Calculated properties

* ordered AlSb0.5P0.5 (R3m), (11-20) slab, 8.2 Å film: PBE (remark: doubtful: it includes the strain energy of another functional's geometry) γ_surf 0.56 J m⁻²
* CdZnTe2 (R3m): r²SCAN calculated max. energy gap near E_F 1.114 eV, calculated HOMO-LUMO gap 1.114 eV
* beta-PbO (Pbcm): r2SCAN+rVV10 calculated E_g^dir 2.514 eV [observed: PbO (P4/nmm): smallest direct gap = 2.84 eV (300 K, optical absorption)]
* InGa4AlN6 (P3m1), neutral N vacancy (site 2 of 6), 36-atom cell: PBEsol+D3 (remark: doubtful) net μ_spin per cell 0.125 μB, largest on-site spin moment 0.024 μB
* ordered Sc0.75In0.25N (I4/mmm), neutral indium antisite on the scandium site (site 1 of 2), 40-atom cell: HSE06+D3(BJ) calculated max. energy gap near E_F 1.919 eV, calculated HOMO-LUMO gap 1.919 eV
* AlIn2GaAs2Sb2 (Pmm2), neutral aluminum antisite on the indium site, 32-atom cell, from the pure elements: PET-MAD-S 1.6 (machine-learned potential) formation enthalpy -0.24 eV
* InGaNSb (Cm), two-dimensional crystal, 2 layers: rVV10 average DOS within approximately ±0.2 eV of the Fermi level 0.255 states/eV per atom
* tetragonal Sr2MgWO6, (100) slab, 5.6 Å film: LDA (remark: doubtful: it includes the strain energy of another functional's geometry) γ_surf 1.43 J m⁻²
* TaWMo2Se8 (Pmm2), neutral molybdenum monovacancy (site 2 of 2), 24-atom cell, from the pure elements: LDA (remark: doubtful: it includes the strain energy of another functional's geometry) formation enthalpy 5.23 eV
* ZnSiO3 (C2/m): LDA (remark: doubtful: it includes the strain energy of another functional's geometry) formation enthalpy -2.58 eV atom⁻¹ [observed: ZnSiO3 (phase not stated): formation enthalpy = -1232 kJ/mol (298 K)]
* ordered Ta0.5Nb0.5C (P4/mmm): SCAN average DOS within approximately ±0.4 eV of the Fermi level 0.325 states/eV per atom
* BiInSb2Te6 (Imm2), neutral tellurium monovacancy (site 6 of 6), 30-atom cell, from the pure elements: PBE formation enthalpy -0.21 eV
* ordered MoS0.5Se1.5 (Cm), two-dimensional crystal, 1 layer: HSE06@PBE calculated E_g^dir 2.073 eV
* AgAl5 (C2/m), gallium dopant on an aluminum site (next to 2 Ag and 10 Al), 1 in 30: r²SCAN average DOS within approximately ±0.4 eV of the Fermi level 0.331 states/eV per atom
* ZnSiN2 (R3m), (11-20) slab, 7.7 Å film: PW91 calculated bandgap 1.26 eV
* HfSnGe2O8 (I-4), antimony dopant on a germanium site (site 1 of 2), 1 in 8: MACE-MPA-0 (machine-learned potential) substitution energy 0.42 eV
* A15 Cr3Si: PBE length of lattice vector a 4.511 angstrom [observed: a = 4.564 Å (A15, X-ray diffraction)]
* InGaSeTe (R3m): LDA C13 13.18 GPa, C33 32.20 GPa, C44 10.41 GPa, Poisson's ratio from the Hill-averaged bulk and shear moduli 0.255
* BiSbSTe2 (Cm): r2SCAN+rVV10 volume per atom 30.9 Å³/atom
* ordered In0.5Al0.5N (R-3m), neutral indium monovacancy, 28-atom cell: PBE (remark: doubtful: the moment doesn't fit the electron count, so bands are partly filled on this k-mesh) net μ_spin per cell 1.25 μB, largest on-site spin moment 0.096 μB
* C54 TiSi2 (Fddd), (001) slab, 10.7 Å film: LDA average DOS within approximately ±0.2 eV of the Fermi level 0.538 states/eV per atom
* MgCdCl2Br2 (Cm): RPBE+D3 conduction-band effective mass 0.41 mₑ
* AgCuIn4 (I422), Pt substituting for Ag, 1 in 4: PBEsol length of lattice vector a 6.709 angstrom, c lattice constant 5.392 angstrom, average distance from the dopant site to its 10 nearest neighbors 2.795 angstrom, relative change in mean atomic volume -1.222 %
* ε-W2C, neutral tungsten interstitial, 27-atom cell, C-rich: MS2 (remark: doubtful: it includes the strain energy of another functional's geometry) formation enthalpy 5.57 eV
* TiSnS4 (P2/m), two-dimensional crystal, 1 layer: PBE+D3(BJ) cleavage energy 0.40 J m⁻²
* ZnPS3 (C2/m), two-dimensional crystal, 2 layers: GLLB-SC conduction-band effective mass 0.27 mₑ
* Sc2InAl2N5 (C2/m): PBE shortest interatomic distance 2.069 angstrom
* YInTeSe (R3m), (11-20) slab, 4.2 Å film: HSE06 electron affinity χ 3.01 eV
* CuPt-ordered InAs0.5Sb0.5, (11-20) slab, 6.8 Å film: HSE06 ionisation energy 5.11 eV
* thortveitite-type Cd2As2O7, (110) slab, 5.6 Å film: PBE calculated E_g^dir 2.100 eV
* zinc-blende ZnS (F-43m), (110) surface, 5.7 Å film: PBE+D3(BJ) ionisation energy 6.01 eV [observed: ionisation energy = 7.5 eV ((110) face, photoemission)]
* TiVP2Te6 (C2), two-dimensional crystal, 1 layer: LDA average DOS within approximately ±0.2 eV of the Fermi level 0.878 states/eV per atom, spin polarisation near the Fermi level 40.04 %, largest on-site spin moment 2.015 μB